| Compound | Space group | Functional | Volume per atom [Å³ per atom] | measured |
|---|---|---|---|---|
| Zn4In3Ge4Te12 | No. 156 | r2SCAN+rVV10 | 28.3 | - |
| Cr3GeC6Te2 | No. 187 | DFT (r2SCAN) | 16.9 | - |
| Li3In3Ga2Nb4O8 | No. 147 | DFT (r2SCAN) | 13.2 | - |
| Lu6CoV5O22(O2) | Imm2 | r2SCAN+U | 13.0 | - |
| LiCu3AlSbO6 | P6322 | DFT (r2SCAN) | 11.0 | - |
| GdCuAuGe24Si32P5 | No. 1 | DFT (r2SCAN) | 21.1 | - |
| Ge3Sb2O9 | No. 176 | HSEsol | 14.9 | volume = 14.83 Å³/atom (diffraction) |
| Ti11IrO24 | No. 5 | r2SCAN+U | 11.5 | - |
| BaTh10MgP12 | No. 194 | DFT (r2SCAN) | 25.5 | - |
| Zr4Tl4C3 | No. 166 | DFT (r2SCAN) | 19.6 | - |
| MnCo3NiAl5 | No. 160 | DFT (r2SCAN) | 12.1 | - |
| RbNaIn2Te4 | No. 124 | r2SCAN+rVV10 | 33.2 | - |
| Lu3SnNb3WO16 | No. 3 | DFT (r2SCAN) | 12.2 | - |
| TiNi3Cu | P-3m1 | DFT (r2SCAN) | 11.4 | - |
| LiNbSeS | No. 186 | r2SCAN+rVV10 | 16.9 | - |
| CsY2Zr2NbN6 | P-3m1 | r2SCAN+rVV10 | 14.2 | - |
| Fe15Al32 | No. 123 | DFT (r2SCAN) | 12.9 | - |
| Zn5TeS6 | No. 15 | r2SCAN+rVV10 | 20.6 | - |
| InAl3Sb4 | I-42m | HSE06+D3 | 29.3 | - |
| ScInB | No. 164 | r2SCAN+rVV10 | 16.5 | - |
| Rb2CdO2 | No. 13 | DFT (r2SCAN) | 22.5 | - |
| ThB4O8 | No. 12 | hybrid DFT (HSE06) | 9.1 | - |
| paradamite (Zn2(AsO4)(OH)) | - | DFT (r2SCAN) | 11.5 | volume = 11.64 Å³/atom (diffraction) |
| Ta7Nb12N20 | P-6m2 | DFT (r2SCAN) | 10.8 | - |